rock-salt InN in Fm-3m, -0.75% uniaxial strain along [001] by LDA (remark: without LO-TO splitting) → top zone-centre optical mode 308 cm⁻¹ [lab value: InN (F-43m): highest zone-centre phonon 457 cm⁻¹ (film, Raman scattering)]
sodium ytterbium sulfide (NaYbS2) in R-3m, #166, cell parameters taken from NaYbSe2 by PBEsol (remark: 4f levels left out) → hole effective mass (harmonic mean over directions) 0.514 m0
SiGe in P3m1, #156, at 4 GPa by PET-MAD-S 1.6 (machine-learned potential) (remark: without LO-TO splitting) → top zone-centre optical mode 511 cm⁻¹ [lab value: Si0.5Ge0.5 (diamond-type random alloy, Fd-3m): highest zone-centre phonon 490 cm⁻¹ (film, 300 K, Raman scattering)]
Mn2SeTe in P2/m, #10, +1.5% strain applied along the [001] axis by PBEsol+U → largest local magnetic moment (spin contribution) 4.549 μ_B
lanthanum lutetium oxide (LaLuO3) in R-3c, #167, at 8 GPa by revPBE+D3(BJ) → calculated smallest valence-to-conduction band gap at the same k-point 3.958 eV [lab value: LaLuO3 (perovskite, Pnma) at ambient pressure: optical gap 5.6 eV]
L11 NiCu in R-3m by PBE (remark: doubtful) → N(E) within ~0.2 eV of EF 0.840 states/eV per atom, spin polarization ratio near the Fermi energy -27.19 %
cobalt platinum palladium silicide (CoPt2PdSi4) in Pm, #6, -2% equibiaxial strain in (100) by PET-OMat-S (machine-learned potential) → E_strained − E_unstrained 9.106 meV per atom, average in-plane normal stress (+ tensile, − compressive) -5.195 GPa
B2Al5As5Sb2 in R3m by PET-OMAD-S (machine-learned potential) → G_Hill 41.23 GPa, Hill Young's modulus EH 104.5 GPa
cubic double perovskite Sr2GaSbO6 by rSCAN (remark: doubtful) → hole effective mass (harmonic mean over directions) 1.006 m0
PtNiAl2 in Pmn21, -3% biaxial strain in the (100) plane by PBEsol → d_max from Pt to its first coordination shell 2.704 Å, lattice strain perpendicular to the (100) planes 2.591 %
FeCo2Sn3 intermetallic in Cmmm, #65, -1% strain applied along the [100] axis by PET-OMat-S (machine-learned potential) → average volume per atom 17 Å^3/atom
lanthanum gold antimonide (La2Au3Sb) in Pmm2, #25, +0.5% equibiaxial strain in (001) by PBE → a-axis lattice constant 4.009 Å, b-axis length 4.657 Å, c-axis lattice parameter 8.401 Å, crystal density 10.49 g/cm³, average distance from each atom to its closest neighbor 2.938 Å, shortest Sb nearest-neighbour distance 2.747 Å
CsPbI3 in P4/mbm, -1.5% biaxial strain in the (001) plane by PBEsol → E_strained − E_unstrained 2.386 meV per atom, average in-plane normal stress (+ tensile, − compressive) -0.552 GPa
Ba2CoPd4Al4 intermetallic in Cmce, #64 by PBE → formation energy -0.6 eV/atom
LiTaRu2 in Fm-3m by MACE-MPA-0 (machine-learned potential) → isotropic aggregate VP 4.962 km/s, polycrystalline transverse sound velocity 2.678 km/s, Debye temperature from elastic wave velocities 366.0 K
GeSiO4 in C2, #5 by vdW-DF → average volume per atom 15 Å^3/atom